formula; symmetry; theory; volume per atom [Å3/atom]; experiment
MnO; P63mc; r²SCAN+U; 13; MnO (Fm-3m): volume = 10.99 Å³/atom (diffraction)
FeNbO4; Pnc2; r²SCAN+rVV10; 11; FeNbO4 (P2/c): volume = 10.82 Å³/atom (diffraction)
KMoF4; P4/mbm; r2SCAN meta-GGA; 17; -
CuCo4GaSe6; C222; r2SCAN meta-GGA; 21; -
phase III KNO3; -; r2SCAN meta-GGA; 15; volume = 15.92 Å³/atom (diffraction)
GaSe3S3Cl3; C2/m; r²SCAN+D4; 30; -
Li3TiV2O6; C2/m; r²SCAN+U; 9; -
LiGaTeO5; P-1; r2SCAN meta-GGA; 12; -